{"compound": "GaAlS3", "space_group": "P2_1/m", "method": "r²SCAN+rVV10", "mean atomic volume [Å³ per atom]": 20.9}
{"compound": "ZrAu4In", "space_group": "Cmmm", "method": "r2SCAN", "mean atomic volume [Å³ per atom]": 18.7}
{"compound": "VOF", "space_group": "P2/m", "method": "r²SCAN+U", "mean atomic volume [Å³ per atom]": 11.0}
{"compound": "Hf2CrAl3", "space_group": "P6_3/mmc", "method": "r2SCAN", "mean atomic volume [Å³ per atom]": 17.2}
{"compound": "Rb2AmTe3O12", "space_group": "R-3m", "method": "r2SCAN", "mean atomic volume [Å³ per atom]": 16.1}
{"compound": "SrNiZn3", "space_group": "Pm-3m", "method": "r2SCAN", "mean atomic volume [Å³ per atom]": 19.8}
{"compound": "Rh8In", "space_group": "I4/mmm", "method": "r2SCAN", "mean atomic volume [Å³ per atom]": 14.4}
{"compound": "AgZn4Ga", "space_group": "C2/m", "method": "r2SCAN", "mean atomic volume [Å³ per atom]": 15.6}
{"compound": "Rb4At3Br", "space_group": "Cmmm", "method": "r²SCAN+rVV10", "mean atomic volume [Å³ per atom]": 49.1}
{"compound": "BaAl2TiO6", "space_group": "C2/c", "method": "r2SCAN", "mean atomic volume [Å³ per atom]": 14.0}
{"compound": "K3AmO4", "space_group": "P2/c", "method": "r2SCAN", "mean atomic volume [Å³ per atom]": 17.6}
{"compound": "BaV2TeO8", "space_group": "C2/m", "experimental value": "BaV2TeO8 (P21/c): volume 15.06 Å³/atom (293 K, diffraction)", "method": "r2SCAN", "mean atomic volume [Å³ per atom]": 16.5}
{"compound": "Hg2RuF6", "space_group": "C2/m", "method": "r²SCAN+rVV10", "mean atomic volume [Å³ per atom]": 15.0}
{"compound": "(N2H6)(AsF3)F2", "space_group": "Ama2", "method": "r²SCAN+rVV10", "mean atomic volume [Å³ per atom]": 8.9}
{"compound": "Rb3Mn2PdCl9", "space_group": "P-3m1", "method": "r²SCAN+U+rVV10", "mean atomic volume [Å³ per atom]": 24.9}
{"compound": "LiInCl2", "space_group": "Ima2", "method": "r²SCAN+rVV10", "mean atomic volume [Å³ per atom]": 25.0}